DFT results

When Ba3Ag2C6S4 (R-3m) is calculated with HSE06, the calculated smallest valence-to-conduction band separation at the same k-point is 0.11 eV. When ordered Zr0.5Ti0.5Te2 (#10) is calculated with r2SCAN+D4, the E_form is -0.9 eV atom⁻¹. When AsHBrCl7 (#2) is calculated with r2SCAN+rVV10, the magnetization M is 0.0 Bohr magnetons per atom. We ran r2SCAN+rVV10 on YLiSiSe4 (#40) and found that its E_form is -1.3 eV atom⁻¹. When SnMgSrS4 (#82) is calculated with r²SCAN, the mass density is 3.28 g/cm^3, the energy relative to competing phases is 43 meV atom⁻¹ and the energy of cohesion is 4.02 eV atom⁻¹. When NaIn2AlF6 (Fm-3m) is calculated with r²SCAN, the modulus of rigidity (G) is 11.6 GPa. When Be2ZrF8 (I4/m) is calculated with r2SCAN0, the calculated energy gap is 9.2 eV. When CrCdLiF6 (#163) is calculated with r2SCAN+U (remark: the magnetic order is undecided), the magnetization M is 0.3 Bohr magnetons per atom. When vanadium nitride (VN) (#166) is calculated with PBE, the K0 is 327 GPa. When VN (Fm-3m) is measured, the bulk modulus is 267.7 GPa (film, from elastic constants measured by line-focus acoustic microscopy). We ran r2SCAN+rVV10 on Bi2Cd2K (#139) and found that its volume is 32 A^3/atom. We ran PBE on ordered Rb0.2Li0.8F (#38) and found that its volume is 12 A^3/atom. When VRuO4 (#65) is calculated with PBE, the mass density is 5.85 g/cm^3, the energy relative to competing phases is 67 meV atom⁻¹, the energy of cohesion is 5.77 eV atom⁻¹ and the density of states at the Fermi level is 0.62 per eV per atom. When TlBrO3 (#160) is calculated with rev-vdW-DF2, the volume is 18 A^3/atom. We ran r²SCAN on lithium ozonide (LiO3) (#8) and found that its E_form is -0.6 eV atom⁻¹. We ran r2SCAN linear response, mean field on CrSrO2 (#123) (transition: Néel) and found that its T_N^MFA (linear response) is 886 K. We ran HSE06 on AgRbSe (#194) and found that its calculated smallest valence-to-conduction band separation at the same k-point is 1.13 eV.